Benchmark for full-Heusler CrFe2Si

Lattice constant a
- calculated, PBEsol: 5.526 Å
- experiment: 5.679 Å (X-ray diffraction)
- experiment: 5.668 Å (295 K, powder X-ray diffraction)

Net moment
- calculated, PBE: 0 μB/atom
- calculated, PBEsol: 0.497 μB/atom
- calculated, WC: 0.499 μB/atom
- calculated, r2SCAN: 0 μB/atom
- experiment: 0.525 μB (saturation moment per atom, polycrystal, 5 K, SQUID magnetometry)
- experiment: 0.5125 μB (saturation moment per atom, polycrystal, 5 K, saturation magnetisation)